Compound & Space group & Case & lab value & Functional & Theoretical bandgap [eV] \\
\hline
ordered GaP$_{0.5}$As$_{0.5}$ & #156 & - & GaP0.5As0.5 (alloy, F-43m): band gap = 2.0 eV (300 K) & GW (G0W0 from PBE) & 1.2 \\
ordered In$_{0.25}$Sc$_{0.25}$Al$_{0.5}$N & #111 & - & - & HSE06 & 3.4 \\
ordered ZnS$_{0.8}$Se$_{0.2}$ & #160 & uniaxial strain ε = -0.5% along [1$\bar{1}$00] & - & PBEsol & 1.5 \\
InN$_{2}$Ti & #12 & - & - & PBE & 0.0 \\
CdI2-type hafnium diselenide & - & under +4.5% shear between [11$\bar{2}$0] and [0001] & unstrained HfSe2 (P-3m1): band gap = 1.1 eV & PBE+D3(BJ) & 0.2 \\
I$_{2}$K$_{2}$Na$_{2}$O & #139 & pressurized to 2 GPa & - & HSE06@PBE & 3.1 \\
MoS$_{4}$V & #187 & pressurized to 1 GPa & - & LDA & 0.0 \\
ordered ZnS$_{0.5}$Se$_{0.5}$ & #115 & - & - & PBE0 & 3.3 \\